triclinic CuCo2(PO4)2 in P-1, No. 2, temperature: 300 by Boltzmann equation in PET-OMat, on a structure that the potential relaxed and DFT didn't -> mean width of the phonons, as a share of their frequency, at 300 K by the Boltzmann equation in a learned potential 2.02 %, share of the lattice thermal conductivity that is tunnelling between modes at 300 K by the Boltzmann equation in a learned potential 3.77 %, share of the heat-carrying phonons' scattering that is by four-phonon collisions at 300 K by the Boltzmann equation in a learned potential 6.2 %, free path beyond which half of the heat is carried at 300 K by the Boltzmann equation in a learned potential 32.8 nm
monoclinic TiS3 (titanium trisulfide) in P21/m, No. 11 by rev-vdW-DF2 -> volume 18.4 Å³/atom; vs experiment: volume = 18.12 Å³/atom (293 K, diffraction)